Calculated properties

Formula, Symmetry, Method, V/N [Å³/atom], measured
Sn3CGe2, P3m1, PET-MAD-S 1.6 (machine-learned potential), 24.3, -
ordered In₀.₈Ga₀.₂As₀.₆Sb₀.₄, Cm, MACE-MPA-0 (machine-learned potential), 31.0, -
Ta₂LuYO₈, C2, MACE-MPA-0 (machine-learned potential), 12.3, -
In3GaS6, R3, PBE, 21.8, -
Sn2SSe3, P21/m, r2SCAN+D3(BJ), 25.5, -
Zr₄CN₃, Pm3̄m, PBEsol, 12.0, -
Ga₄ZnNi, C2/m, PET-OMat-S (machine-learned potential), 17.1, -
cubic Na₃SbS₄, -, r2SCAN, 23.1, Na3SbS4 (P-421c): volume 23.39 Å³/atom (diffraction)
Sc₄SbAs₃Se₈Te₄, R3m, r2SCAN+D3(BJ), 25.4, -
ordered Si₁.₅Ge₀.₅C, Cc, PBEsol, 13.2, -
rock-salt LuS, -, PBE+D3(BJ), 18.8, volume 18.85 Å³/atom (diffraction)
chalcopyrite CdSiAs₂, I4̄2d, SevenNet-0 (machine-learned potential), 25.0, -